Task: estimate the HSE result for TaNiSi3 [Cmmm].
Answer: cell volume per atom 14 Å3/atom

Task: estimate the BLYP result for hexagonal MgCdZnSe3 [P63mc].
Answer: E_f -1.0 eV atom⁻¹

Task: estimate the HSE result for PbZn4Te5 [I4/mmm].
Answer: computed bandgap 0.0 eV

In the lab, CuFeO2 (delafossite, rhombohedral, R-3m) shows a saturation moment per atom of 1.25 μB (powder, in a saturating field, 8 K, pulsed-field magnetization).
Q: What does r²SCAN give for hexagonal CuFeO2 [P63/mmc] (moments aligned ↑↑↓↓) (remark: doubtful: it relaxed to a cell whose proportions differ from the given one's by over 8%)?
A: The total magnetic moment per atom is 0.0 μB/atom.

Task: estimate the HSE result for NaAgI6 [P-1] (+1.5% biaxial strain in the (001) plane, other dimensions held).
Answer: computed bandgap 0.9 eV

Task: estimate the PET-MAD-S 1.6+D3(BJ) (machine-learned potential) result for rhombohedral In2S2Se [R-3m].
Answer: E_f -0.8 eV atom⁻¹

Q: What does MS1 give for CuAl2Se4 [R-3m] (remark: doubtful)?
A: The DOS within ~0.2 eV of E_F is 0.329 states/eV per atom.

Q: What does rVV10 give for monoclinic C2H2Cl4 [P21/c] (under 2 GPa pressure)?
A: The computed direct gap E_g,dir is 4.687 eV.